{"formula": "the aqueous oxidation of the Si-Si bond of SiF3-SiH3 (a cluster model of silicon) by peracetic acid", "case": "3 further explicit waters, etchant at 1 mol/L, multistep oxidation", "xc": "PBE0-D3(BJ)/SMD//B3LYP-D4", "remark": "this method missed its lab check; the change with temperature is unreliable", "base-10 logarithm of the per-bond Eyring rate in s⁻¹ at 80 °C and an etchant concentration of 1 mol L⁻¹": 5.6}
{"formula": "amorphous Al2O3 with 7.2 F per nm²", "case": "Cl atom (in BCl2; bonded to B; Cl-B 1.75 Å) of reacted BCl3 (split into BCl2 (on O) and Cl (on Al)), coverage 0.90 per nm²", "xc": "PBEsol ΔSCF on r²SCAN+rVV10 geometries", "remark": "not checked against measurements; one small patch, and a learned potential made the glass; the surface is metastable, as it has a lower form; other products may be lower", "Cl 2p3/2 core-electron binding energy shift (ΔCEBE) relative to Cl bound to B in an isolated BCl3 molecule [eV]": -0.97}
{"formula": "amorphous indium gallium oxide with an atomic In:Ga ratio of 1:1", "case": "O atom (bonded to 3 Ga; 2.55 Å from the defect) at interstitial H (charge -1; as H on metal; nearest metals Ga at 1.6 Å, Ga at 2.0 Å, Ga at 2.8 Å, In at 3.2 Å and In at 3.2 Å)", "xc": "DFT (r2SCAN)", "remark": "such values missed their lab check; a learned potential made the glass; usually not the lowest form at this charge", "¹⁷O quadrupole coupling constant (C_Q) [MHz]": 4.29, "asymmetry parameter η of the electric field gradient tensor": 0.72}
{"formula": "amorphous HfO2 with 6.7 OH per nm²", "case": "HfCl4 adsorbed on a full inhibitor layer of bis(dimethylamino)dimethylsilane (bound by SiMe2(NMe2)2 + H* → SiC4H12N* + C2H7N; 1.7 per nm²), less one molecule per cell,, 1.19 nm² cell", "xc": "transition-state theory on ωB97M-V//r²SCAN+rVV10", "remark": "not checked against measurements; one patch of a glass that a learned potential made; with estimated vibrations", "Arrhenius activation energy Ea,des for desorption of the intact molecule, T = 250 °C [eV]": 2.25, "decadic logarithm of the molecular desorption rate constant in s⁻¹ at 150 °C": -8.7, "decadic logarithm of the molecular desorption rate constant in s⁻¹ at 250 °C": -3.5, "decadic logarithm of the molecular desorption rate constant in s⁻¹ at 350 °C": 0.0}
{"formula": "Al0.67Sc0.33N, layered hexagonal, buckling suppressed by constraint, Ge dopant on 12.5% and compensating V_cation on 4.17% of cation sites", "case": "stress-free, one quasi-random Al24Sc16Ge6N48 cell", "xc": "r²SCAN+rVV10", "Bader charge of Al (average) [e]": 2.51, "Bader charge of Sc (average) [e]": 1.89, "Bader charge of Ge (average) [e]": 2.07, "Bader charge of N (average) [e]": -2.14}
{"formula": "amorphous InGaZnO4 (cooled at 3 K/ps)", "case": "Ga atom (with a share of the trapped electrons; neighbours O at 1.84, 1.86 and 1.92 Å; nearest metal In at 2.63 Å; 1.71 Å from the defect) at an O vacancy holding one H (charge -1; as H on metal; the missing O was bonded to 2 In, 1 Ga and 1 Zn; nearest metals Zn at 1.7 Å, Ga at 1.7 Å, In at 2.0 Å, In at 2.3 Å and Zn at 3.2 Å)", "xc": "LAK ΔSCF on r²SCAN geometries", "remark": "not checked against measurements; a learned potential made the glass; it may ionize in a larger cell; metals trap two of the electrons, and in HSE06 such forms are almost never as stable as charge +1; without the cell's charged background, about 0.2 eV higher per unit of positive charge", "Ga 2p core-level binding energy shift relative to the Ga average in the defect-free film [eV]": -0.56}
{"formula": "amorphous In-Ga-Zn oxide (In:Ga:Zn = 5:1:6)", "case": "O atom (neighbours Zn at 1.92 Å (which has 4 O), Zn at 2.08 Å (5 O), Zn at 2.14 Å (5 O), In at 2.19 Å (6 O); 2.4 Å from the defect) at interstitial H (charge 0; as H on metal; nearest metals Zn at 1.8 Å, Zn at 1.8 Å, Zn at 1.8 Å, In at 2.9 Å and Zn at 3.3 Å)", "xc": "LAK on r²SCAN geometries", "remark": "a learned potential made the glass; the structure isn't a minimum in HSE06; this form is never the stable one in HSE06", "s contribution to the local spin moment in the PAW sphere [electrons]": 0.003, "α minus β p-electron population in the atom's PAW sphere [electrons]": 0.111}
{"formula": "MgAg2Cd", "sg": "Fm-3m, No. 225", "observed": "a = 6.639 Å (diffraction)", "xc": "RPBE", "a-axis lattice constant [Å]": 6.8101}
{"formula": "Hf2Al3", "sg": "Fdd2, No. 43", "xc": "rev-vdW-DF2", "formation enthalpy [eV/atom]": -0.43}
{"formula": "SiO2", "sg": "P3121", "case": "α-quartz structure, in shear on (11-20) along [0001], other stresses relaxed", "xc": "DFT (r2SCAN)", "remark": "this method missed its lab check; the functionals may not fail in the same way; the indices depend on the axes' setting, which may be turned 180° about c from the usual one", "ideal shear strength (first maximum of the true stress) [GPa]": 4.26, "ratio of ideal shear strength to shear modulus": 0.085}
{"formula": "gaseous RuF3Cl", "case": "name: chlorotrifluororuthenium", "xc": "r²SCAN-D4//ωB97X-D3(BJ)", "remark": "not checked against measurements; a ground state's spin is unsure", "adiabatic ionisation energy [eV]": 10.64, "VEA [eV]": 3.62, "adiabatic electron affinity (EA_a) [eV]": 4.11}
{"formula": "gaseous SO⁺", "case": "doublet, cation of: sulfur monoxide", "xc": "ωB97X-D3(BJ)", "S Hirshfeld charge [e]": 0.91, "O Hirshfeld charge [e]": 0.09, "Hirshfeld spin population on the S atom": 0.67, "Hirshfeld spin population on the O atom": 0.33}